Computed values

- WSSe in P-3m1, P-3m1 configuration, 0% heteroatomic pairs: PBE+D3(BJ) mass per unit volume 8.777 g/cm³, nearest-neighbor distance averaged over all atoms 2.473 Å, cell parameter a 3.214 Å, c lattice constant 24.94 Å
- VTaSe4 in P-6m2, +1.6% biaxial strain in the (0001) plane: PBE+D3(BJ) magnetization M 0.15 Bohr magnetons per atom
- Hf3GeO8 in C2/m: HSE06@PBE theoretical minimum direct band gap 3.980 eV
- Ba2ZrSnO6 in Fm-3m, on the lattice of Sr2ZrSnO6: HSE06@PBE theoretical energy band gap 6.56 eV; vs lab value: unstrained BaZr0.5Sn0.5O3 (alloy, Pm-3m): band gap = 4.2 eV (UV-vis diffuse reflectance at room temperature)
- Al3V2As3 in R32, spins alternating (10-10) planes: GGA-PBEsol magnetization M 0.00 Bohr magnetons per atom
- Ga2NAs in P3m1, under biaxial strain of -1.2% in the (0001) plane: r²SCAN theoretical energy band gap 0.00 eV
- orthorhombic lanthanum dititanate in Cmc2_1, uniaxial [010] strain of -3.6%: WC harmonic mean of the directional hole effective masses 1.959 m_0
- Al4Se3S in P3m1, +3% biaxial strain in the (0001) plane: r²SCAN harmonic mean of the directional hole effective masses 0.467 m_0
- Hf4Ir7Co in C2/m: r²SCAN density of states within about 0.4 eV of the Fermi energy 0.939 states/eV per atom
- NaAs in P4/mmm: PET-OMat-S (machine-learned potential) volume 20.5 Å³/atom
- MoAg in Cmmm: GGA-PBEsol (remark: doubtful) average band velocity magnitude at E_F 5.059 10⁵ m/s
- scandium copper indium oxide (ScCu2InO4) in C2/m: PBE+D2 conduction-band effective mass 0.52 m_0